Simulation summary

DFT-r2SCAN run on Hg3Zn2Te5 (space group R3m) (remark: doubtful: the gap is so narrow that the bands may be crossed or inverted) finished: calculated smallest direct gap = 0.045 eV
DFT-r2SCAN run on TaW₂ (space group Fd3̄m) finished: density of states within about 0.2 eV of the Fermi level = 0.767 states/eV per atom, shear modulus (Hill average) = 93.09 GPa, Young's modulus (Hill average) = 250.5 GPa, elastic constant C11 = 362.6 GPa, elastic constant C12 = 223.8 GPa, elastic constant C44 = 113.3 GPa
MACE-MPA-0 (machine-learned potential) run on Fe₃Ir₅ (space group P2/m) finished: shear modulus (Hill average) = 154.2 GPa, Young's modulus (Hill average) = 383.3 GPa, Poisson's ratio (Hill average) = 0.243, longitudinal speed of sound in a polycrystal = 5.147 km/s, transverse speed of sound in a polycrystal = 2.999 km/s, elastic Debye temperature = 414.3 K
PBEsol+DMFT run on Ba2CoAuN (space group P4/mmm), +1% biaxial strain in the (001) plane, other dimensions held finished: largest lasting moment of a d shell in the paramagnet = 1.323 μB, largest instantaneous moment of a d shell = 1.915 μB, mass enhancement of the quasiparticles = 3.609
DFT-PBEsol run on PdFe₂CoNi (space group P4mm) finished: net moment = 1.6 μB per atom
DFT-HSE06 run on paraelectric lithium niobate finished: volume = 11 Å³ per atom [measured: volume 10.29 Å³/atom (diffraction)]
HSE12s run on Y5HfN6 (space group C2/m) finished: density of states within about 0.4 eV of the Fermi level = 0.110 states/eV per atom
Stillinger-Weber (force field) run on Cd5S4Te (space group I-4) finished: volume = 26 Å³ per atom
PET-OMAD-S (machine-learned potential) run on NbMoMgC (space group P3̄m1) finished: shear modulus (Hill average) = 78.50 GPa, Young's modulus (Hill average) = 194.3 GPa, elastic constant C11 = 252.9 GPa, elastic constant C12 = 78.48 GPa, elastic constant C13 = 66.24 GPa, elastic constant C33 = 194.8 GPa
r²SCANh run on La₂ScInO₆ (space group P2₁/c), under an applied pressure of 9 GPa finished: calculated smallest direct gap = 5.587 eV
DFT-r2SCAN run on Ba₃In₂O₆ (space group I4/mmm), -1.6% isotropic strain within the (001) plane (remark: doubtful) finished: reflectance at 589 nm = 15.18 %
DFT-r2SCAN run on Sn₃Zn₃Se₄Te₂ (space group P3m1) finished: volume = 32 Å³ per atom
DFT-r2SCAN run on Ni₃CuAl₄ (space group P2/m) finished: density of states within about 0.2 eV of the Fermi level = 0.312 states/eV per atom
HSE06+D3 run on tin diselenide (space group R3̄m), uniaxial strain ∥ [112̄0]: +3%, transverse dimensions constant finished: mean distance to the nearest neighbour = 2.687 Å, shortest distance from Se to its first shell of neighbours = 2.687 Å, longest distance from Se to its first shell of neighbours = 2.728 Å
DFT-PBEsol run on Cd₄GeSiO₈ (space group P2/m) finished: volume = 11 Å³ per atom
PET-OMat-S (machine-learned potential) run on CoAl₅ (space group P3̄m1) (remark: without LO-TO splitting) finished: top optical phonon = 349 cm⁻¹
LDA+U run on Pb₃NiN₂O (space group P4/mmm) finished: density of states within about 0.2 eV of the Fermi level = 0.238 states/eV per atom, spin polarisation near the Fermi level = 28.05 %, largest spin moment on one atom = 1.408 μB
DFT-PBEsol run on Nb₃As₂ (space group P4/m) finished: energy of formation = -0.6 eV per atom
DFT-r2SCAN run on Co₂Pt₂NiAl₅ (space group Amm2) finished: net moment = 0.2 μB per atom
optB86b-vdW run on MgZrIrIn (space group F4̄3m) finished: calculated band gap = 0.7 eV
SCAN run on InGa₄P₂As₃ (space group Imm2) finished: calculated smallest direct gap = 0.757 eV
DFT-PBEsol run on Ir₇Ag (space group Fm3̄m) finished: Poisson's ratio (Hill average) = 0.287, longitudinal speed of sound in a polycrystal = 5.207 km/s, transverse speed of sound in a polycrystal = 2.846 km/s, elastic Debye temperature = 389.2 K
MACE-MPA-0 (machine-learned potential) run on Zr2IrCo (space group R-3m) finished: shear modulus (Hill average) = 39.31 GPa, Young's modulus (Hill average) = 109.0 GPa, highest zone-centre vibration of the computed cell = 193.4 cm⁻¹, Poisson's ratio (Hill average) = 0.386, longitudinal speed of sound in a polycrystal = 4.527 km/s, transverse speed of sound in a polycrystal = 1.954 km/s
mBJ run on KCO2H (space group Cmcm) finished: calculated smallest direct gap = 6.823 eV